First-principles data

Compound & Space group & System & Functional & Remark & Result & measured \\
\hline
KRuTeO$_6$ & P312, #149 & - & HSE06 & not the ground state & total magnetic moment per atom 0.33 Bohr magnetons per atom & - \\
ZnCdHg$_4$S$_2$Se$_4$ & Cm, #8 & - & PET-MAD-S 1.6+D3(BJ) (machine-learned potential) & - & transverse acoustic velocity v$_T$ in polycrystalline form 1.473 km s⁻¹; θ$_D$ from the mean sound velocity 165.6 K & - \\
BaCrO$_4$ & I4$_1$/amd, #141 & - & PBEsol & - & V/N 17.3 A^3/atom & BaCrO4 (Pnma): volume 15.38 Å³/atom (diffraction) \\
Mg2CoAs2O8 & P-1 & - & PBEsol+SOC & - & maximum site-projected spin moment 2.549 Bohr magnetons; magnitude of the largest atomic orbital magnetic moment 0.112 Bohr magnetons & - \\
Ti$_2$NbPd$_8$ & C2/m, #12 & - & r2SCAN+D3(BJ)-ATM & - & V/N 15.0 A^3/atom & - \\
ThSi2-type YSi2 & I41/amd & Cd substituting for Si, 1 in 20 & HSE06 & - & density of states N(E) averaged over approximately E$_F$ ± 0.4 eV 0.340 states/eV per atom & - \\
GeSi11 & Fmm2 & neutral Si vacancy (site 7 of 8), 36-atom cell & PBEsol & - & calculated occupied-unoccupied gap 0.000 eV & - \\
In$_2$Al$_3$Sb$_5$ & I$\bar{4}$m2, #119 & neutral vacant In site (Va$_{In}$), 30-atom cell & r²SCAN & - & average outward breathing displacement of the defect's nearest neighbours -0.300 Å; maximum atomic displacement in the host lattice 0.318 Å & - \\
Y$_2$Pd$_6$P$_3$ & P31m, #157 & - & r²SCAN & - & unit-cell parameter a 7.240 Å; lattice parameter c 4.130 Å & - \\
Ca$_2$RuSi$_2$ & C2/m, #12 & (010) face, 8.5 Å film & TASK & - & density of states N(E) averaged over approximately E$_F$ ± 0.2 eV 0.308 states/eV per atom & - \\
Mg$_3$N$_2$ & R$\bar{3}$c, #167 & (11$\bar{2}$0) face, 10.8 Å film & PBEsol & - & ionization potential 3.00 eV & - \\
InTe & R$\bar{3}$m, #166 & 2D slab, 2 layers & HSE06+D3 & - & mean NN distance 2.814 Å; out-of-plane distance between the outermost atoms 14.55 Å; mean layer spacing 9.046 Å & - \\
NiCu11Sn4 & Pmm2 & - & PBEsol & - & density of states N(E) averaged over approximately E$_F$ ± 0.4 eV 0.302 states/eV per atom & - \\
K$_4$ThO$_4$ & C2/m, #12 & (010) face, 7.5 Å film & HSE06 & - & surface energy σ 0.54 J/m2 & - \\
LuNbO$_4$ & C2/m, #12 & (110) face, 11.3 Å film & HSE06 & - & calculated band gap 5.36 eV & - \\
BaSrPdAg & F-43m & - & LDA & - & density of states N(E) averaged over approximately E$_F$ ± 0.2 eV 0.568 states/eV per atom; mean magnitude of the group velocity on the Fermi surface 5.303 10⁵ m/s & - \\
Sc2Pt3Sn & P-3m1 & (10-10) surface, 11.9 Å film & vdW-DF3-opt2 & - & density of states N(E) averaged over approximately E$_F$ ± 0.2 eV 0.499 states/eV per atom & - \\
Au$_2$FeCoF$_{12}$ & P$\bar{1}$, #2 & - & HSE06 & - & calculated band gap 2.54 eV & - \\
UCu2P2 & P-3m1 & (11-20) surface, 7.7 Å film & PBEsol & doubtful & surface energy σ 1.43 J/m2 & - \\
ZnTe & P4/nmm & - & HSE06 & - & calculated band gap 1.30 eV & ZnTe (zincblende, F-43m): band gap 2.28 eV (300 K) \\
Pb$_2$CdSeTe$_2$ & P3m1, #156 & - & r²SCAN & - & V/N 30.6 A^3/atom & - \\
rock salt TiN & Fm$\bar{3}$m, #225 & Ba substituting for Ti (Ba$_{Ti}$), 1 in 27 & r2SCAN+D3(BJ)-ATM & - & density of states N(E) averaged over approximately E$_F$ ± 0.4 eV 0.397 states/eV per atom & - \\
K2PbSnAs2 & P3m1 & (11-20) surface, 10.5 Å film & TM & doubtful: it includes the strain energy of another functional's geometry & surface energy σ 0.50 J/m2 & - \\
UNI & P4/nmm & sheet, 2 layers & rVV10 & - & maximum site-projected spin moment 1.594 Bohr magnetons & - \\